Formula	Symmetry	Case	observed	Theory	Remark	Result
Cu2ZnO3	No. 164	-	-	r2SCAN	-	formation energy from the elements -0.88 eV/atom
C17H22B10	No. 2	at p = 6 GPa	C17H22B10 (P-1): a = 6.971, b = 11.76, c = 12.98 Å (single crystal, 293 K, single-crystal X-ray diffraction, on the paper's own axes)	r²SCAN+D3(BJ)	-	lattice constant a 6.261 Å; unit-cell edge length b 11.08 Å; lattice parameter c 11.42 Å; volumetric mass density 1.562 g/cm³; avg. NN distance r_NN 1.158 Å; minimum first-shell distance around H 1.070 Å
AgHF2	No. 194	+2.4% biaxial strain parallel to (0001)	-	HSE06	-	cell volume per atom 15.0 Å³/atom
CePt2Zn3	No. 191	-1% biaxial strain parallel to (0001)	-	PBEsol	-	out-of-plane strain ε_⊥ for the (0001) orientation 0.965 %
As3NbO7	No. 20	-	-	MACE-MPA-0 (machine-learned potential)	doubtful: it relaxed to a cell whose proportions differ from the given one's by over 8%; without LO-TO splitting	top zone-centre optical mode 815 1/cm
BaIn4As2	No. 12	-	-	PET-OMAD-S (machine-learned potential)	-	bulk modulus B_0 40 GPa
MnPd5	No. 65	-	-	mBEEF	-	magnetic moment 0.96 μB per atom
CaGa4O7	No. 15	-	-	r2SCAN	-	minimum first-shell distance around Ga 1.809 Å; longest center-to-vertex distance in the Ga coordination polyhedron 1.886 Å
Al5Cd	No. 51	at the lattice parameters of Al5Zn	-	WC	-	mean density of states in a window of roughly ±0.4 eV centred on E_F 0.356 states/eV per atom
Mn2CrGeS6	No. 146	-	-	GAM	doubtful: it includes the strain energy of another functional's geometry	formation energy from the elements -0.29 eV/atom
VSiC2	No. 156	uniaxial [11-20] strain of +0.5%	-	OFR2	-	mean density of states in a window of roughly ±0.4 eV centred on E_F 0.370 states/eV per atom
Bi7SbSe12	No. 6	at the lattice parameters of Bi7SbS12	-	HSE12	-	calculated minimum vertical band gap 1.469 eV
NbMoCo	No. 1	-	-	r2SCAN	doubtful: it includes the strain energy of another functional's geometry	E − E(I4mm ordering) 63.04 meV/atom
Na3TaSe4	No. 121	-	-	PBEsol	-	cell volume per atom 31.9 Å³/atom
CsVCl6	No. 216	-	-	SCAN	-	formation energy from the elements -1.50 eV/atom
Au2Ag2SnBi	No. 63	-	-	PET-OMat-S (machine-learned potential)	-	modulus of rigidity (Hill average) 16.90 GPa; modulus of elasticity (Hill average) 47.27 GPa; Poisson's ratio (Hill) 0.398; speed of sound (longitudinal, polycrystalline) 2.909 km/s; v_t (polycrystal) 1.196 km/s; Debye temperature from elastic constants 143.9 K
SnZn5Te6	No. 156	-	-	PBEsol	-	hole effective mass (harmonic mean over directions) 0.329 mₑ
Sn5S7	No. 164	-	-	mBEEF	doubtful: it includes the strain energy of another functional's geometry	formation energy from the elements -0.31 eV/atom
RhNiAgIn3	No. 38	-	-	PBEsol	-	mean density of states in a window of roughly ±0.2 eV centred on E_F 0.429 states/eV per atom
YPdGeSi	No. 63	-	-	MS0	-	mean density of states in a window of roughly ±0.2 eV centred on E_F 0.286 states/eV per atom
Ti4VGe3	I4/mcm	-2.4% uniaxial strain along [110]	-	r2SCAN	-	mean density of states in a window of roughly ±0.4 eV centred on E_F 0.767 states/eV per atom; ΔE vs. the undeformed cell 8.774 meV/atom; uniaxial stress (+ tensile, − compressive) -7.519 GPa
Mg	No. 139	-	-	r²SCAN+rVV10	-	mean density of states in a window of roughly ±0.2 eV centred on E_F 0.385 states/eV per atom; average Fermi velocity 10.62 10⁵ m/s; C11 35.39 GPa; C12 43.68 GPa; C13 37.42 GPa; C33 54.85 GPa
Ca3Ga2O6	No. 139	uniaxial [100] strain of -1%	-	TASK	-	median of the optical transition energies 10.69 eV
Mg3TeSe2	No. 71	+2% biaxial strain parallel to (010)	-	WC	-	cell volume per atom 23.3 Å³/atom